{"compound": "InS2Sb3Se3Te", "system": "2D sheet", "method": "LAK", "remark": "doubtful", "E_vac − E_CBM [eV]": 4.4}
{"compound": "GeHfN8Si2Sn2", "space_group": "Pm, monoclinic", "system": "neutral N vacancy defect (site 1 of 8), relative to the pure elements, supercell of 28 atoms", "method": "DFT (LDA)", "E_f [eV]": 1.6}
{"compound": "PdPtSi2", "space_group": "Pmc21, orthorhombic", "system": "(010) slab, 17.8 Å thick", "method": "r2SCAN+SOC", "remark": "doubtful: it includes the strain energy of another functional's geometry", "surface energy [J/m²]": 2.1}
{"compound": "WS2", "system": "Cl substituting for S in a sheet, 1 in 24", "method": "DFT (PBE)", "remark": "doubtful", "vacuum work function [eV]": 4.0}
{"compound": "Al2BiO6Sc", "space_group": "R3, rhombohedral", "system": "Sn replacing Bi, 1-in-4 replacement", "method": "DFT (r2SCAN)", "total magnetization of the cell [Bohr magnetons]": 0.999, "max. atomic spin moment ms [Bohr magnetons]": 0.363}
{"compound": "ordered Cd0.25Zn0.75O", "space_group": "Pm, monoclinic", "system": "Al replacing Cd, 1-in-4 replacement", "method": "DFT (LDA)", "calculated width of the largest electronic gap close to EF [eV]": 0.523, "calculated energy gap between occupied and unoccupied states [eV]": 0.000, "experiment": "Cd0.25Zn0.75O (alloy, P63mc): band gap 2.46 eV (film, near-band-edge luminescence)"}
{"compound": "MnP2Ru", "space_group": "Pmn21, orthorhombic", "system": "(100) slab, 5.9 Å thick", "method": "MACE-MPA-0 (machine-learned potential)", "surface energy [J/m²]": 1.5}
{"compound": "Cd2IP", "space_group": "P3m1, trigonal", "method": "PBEsol+D3", "remark": "doubtful: the gap is so narrow that the bands may be crossed or inverted", "calculated energy band gap [eV]": 0.0}
{"compound": "ScSb", "system": "(001) film, about 12 Å thick, with Lu for the outermost Sc", "method": "DFT (PBE)", "density of states within about 0.2 eV of the Fermi energy [states/eV per atom]": 0.195}
{"compound": "Fe", "system": "(001) slab, with a thickness of about 14 Å", "method": "DFT (r2SCAN)", "density of states within about 0.2 eV of the Fermi energy [states/eV per atom]": 0.781, "degree of spin polarisation around EF [%]": -67.31, "max. atomic spin moment ms [Bohr magnetons]": 2.947}
{"compound": "InGaS3", "space_group": "R3c", "method": "DFT (r2SCAN)", "bulk modulus B [GPa]": 87}
{"compound": "Ti3CN2", "space_group": "C2/c", "system": "(010) surface, 9.0 Å film", "method": "DFT (PBEsol)", "density of states within about 0.2 eV of the Fermi energy [states/eV per atom]": 0.451}
{"compound": "Zr2SiGe", "space_group": "Pmn21", "method": "PET-MAD-S 1.6 (machine-learned potential)", "modulus of rigidity (Hill average) [GPa]": 76.96, "polycrystalline Young's modulus (Hill) [GPa]": 190.7}
{"compound": "wurtzite AlSb", "system": "(11-20) slab, 6.6 Å thick", "method": "HSE06@PBE", "E_vac − E_CBM [eV]": 4.3, "experiment": "AlSb (zincblende, F-43m): electron affinity 3.64 eV (298 K)"}
{"compound": "GeO12Si3Zr2", "space_group": "P2, monoclinic", "method": "B3LYP", "remark": "doubtful: it includes the strain energy of another functional's geometry", "ΔH_mix relative to GeSiO4 (P2) and ZrSiO4 (P2) [meV per atom]": -25.28}
{"compound": "Mo2S2SeTe5W2", "space_group": "Pm, monoclinic", "method": "PBE+D3(BJ)", "mean interatomic distance between selenium and its 3 nearest neighbouring atoms [angstrom]": 2.528, "mean interatomic distance between tellurium and its 3 nearest neighbouring atoms [angstrom]": 2.719}
{"compound": "MgNiTi2O6", "space_group": "R3", "method": "DFT (PBEsol)", "cell parameter a [angstrom]": 5.019, "unit-cell parameter c [angstrom]": 13.75}
{"compound": "rutile-type O2Ru", "system": "Bi replacing Ru, with 12.5% bismuth", "method": "DFT (PBEsol)", "density of states within about 0.4 eV of the Fermi energy [states/eV per atom]": 0.632}
{"compound": "baddeleyite-type O2Ti", "space_group": "P21/c, monoclinic", "system": "(001) slab, 7.5 Å thick", "method": "MACE-MPA-0+D3(BJ) (machine-learned potential)", "remark": "doubtful: the cells may differ in a second way, such as a distortion that only some of them made, so their differences needn't come from the stated change", "surface energy [J/m²]": 0.9, "experiment": "O2Ti (rutile, P42/mnm): mean surface energy 2.2 J/m² (calorimetry)"}
{"compound": "CaSSrTe", "space_group": "R3m, rhombohedral", "system": "(11-20) slab, 6.6 Å thick", "method": "PBE0@PBE", "calculated energy band gap [eV]": 2.8}
{"compound": "C3HfVW", "space_group": "P3m1, trigonal", "system": "(11-20) slab, 7.8 Å thick", "method": "DFT (PBE)", "calculated energy band gap [eV]": 0.0}
{"compound": "HfZrGa", "space_group": "Ima2", "method": "DFT (LDA)", "remark": "doubtful: it includes the strain energy of another functional's geometry", "heat of formation [eV atom⁻¹]": -0.5}
{"compound": "ordered In0.75Ga0.25N", "space_group": "R3m, rhombohedral", "method": "DFT (PBEsol)", "cell parameter a [angstrom]": 3.439, "unit-cell parameter c [angstrom]": 33.87}
{"compound": "3C-CSi", "space_group": "F-43m, cubic", "system": "(110) slab, 9.3 Å layer with hydrogen surface passivation", "method": "HSE06@PBE", "calculated energy band gap [eV]": 3.0, "experiment": "bulk CSi (3C, F-43m): band gap 2.3 eV (indirect)"}